HSEsol gives ordered Ge0.75Sn0.25Se0.25Te0.75 [P4/mmm, No. 123] a volume of 26.2 Å³ per atom.
r²SCAN predicts that ordered Y2Mg0.5Zn0.5 [P4/mmm, No. 123] has a volume of 28.1 Å³ per atom.
SOGGA predicts that thortveitite-type indium pyrosilicate (remark: without LO-TO splitting) has a top optical phonon of 1132 cm⁻¹. Experiment gives it a highest zone-centre phonon of 1175 cm⁻¹ (infrared spectroscopy).
PBEsol predicts that anti-B-sesquioxide-type trimagnesium dinitride has a volume of 11.6 Å³ per atom.